[PBE+D3(BJ)] Nb2WMoSe8 (space group Imm2), -3% biaxial strain in the (010) plane: maximum distance from Nb to its first-shell neighbors = 2.564 Å, perpendicular strain ε_⊥ along the (010) normal = 1.202 %
[MACE-MPA-0 (machine-learned potential)] HfGeO4 (space group P4/mmm) (remark: without LO-TO splitting): highest phonon wavenumber at q = 0 (without LO–TO splitting) = 659 cm⁻¹
[revPBE+D3] cuprite Cu₂O, +2.4% biaxial strain in the (111) plane, other dimensions held (remark: without LO-TO splitting): highest phonon wavenumber at q = 0 (without LO–TO splitting) = 572 cm⁻¹; vs measured: unstrained Cu2O (cuprite, Pn-3m): highest zone-centre phonon 605 cm⁻¹ (single crystal, infrared reflectance with Kramers-Kronig transformation)
[MACE-MPA-0 (machine-learned potential)] Nb2AsP (space group Imm2), -0.8% biaxial strain in the (001) plane: energy difference ΔE with respect to the unstrained lattice = 2.403 meV/atom, average in-plane stress (tensile positive) = -2.957 GPa
[Stillinger-Weber (force field)] Cd5S2Se2Te (space group I-4m2): mean atomic volume = 27.6 Å^3/atom
[GW (G0W0 from PBE)] NaCl-type SrSe: calculated band gap = 3.60 eV; vs measured: band gap 3.81 eV (NaCl type, single crystal, 2 K, indirect, X conduction band to Γ valence band)
[SevenNet-0 (machine-learned potential)] Ba1 O3 Ti1 (space group No. 38): E − E(Pm3̄m) = -13.27 meV/atom
[MACE-MPA-0 (machine-learned potential)] In1 O3 Sc1 (space group No. 148), +0.5% biaxial strain in the (0001) plane: mean atomic volume = 13.6 Å^3/atom
[WC] Mn1 Te1 (space group No. 36) (remark: doubtful): electron band mass = 1.67 m_e
[r²SCAN] Hg2SSe (space group P3m1): formation energy per atom = -0.21 eV per atom
[r²SCAN] Ge1 Sn1 (space group No. 119), +1% uniaxial strain along [110]: mean atomic volume = 23.2 Å^3/atom
[PET-OMAD-S (machine-learned potential)] In2 P1 Sb1 (space group No. 115): bulk modulus B = 61 GPa
[revTPSS] Co1 Hf1 Si1 (space group No. 216): DOS within ~0.2 eV of E_F = 1.174 states/eV per atom, ⟨v_F⟩ = 1.897 10⁵ m/s, spin polarization around the Fermi energy = -40.24 %, highest spin moment of any atom = 0.561 μB
[SevenNet-l3i5 (machine-learned potential)] MgO (space group Fm-3m): Hill-averaged shear modulus G_H = 99.48 GPa, Hill Young's modulus E_H = 239.4 GPa, second-order elastic constant C11 = 240.3 GPa, second-order elastic constant C12 = 81.47 GPa, second-order elastic constant C44 = 115.6 GPa, Voigt-Reuss-Hill Poisson ratio ν_VRH = 0.203; vs measured: shear modulus 131 GPa (periclase, 298 K, isotropic aggregate (VRH)), Young's modulus 300 GPa (cubic, polycrystal, 293 K), C11 291 GPa (single crystal), C12 95.36 GPa (single crystal, 298 K), C44 154.6 GPa (single crystal, 298 K), Poisson's ratio 0.18 (cubic)
[GFN1-xTB (tight binding)] W2MoS6 (space group P3m1), -3% biaxial strain in the (0001) plane (remark: doubtful: it relaxed to a cell whose proportions differ from the given one's by over 8%): softest optical mode frequency at q = 0 (negative if unstable) = 21.30 cm⁻¹
[PBE] Al1 As2 Ga2 P1 (space group No. 156), +1.2% uniaxial strain along [0001]: mean transverse strain ε_trans = -0.209 %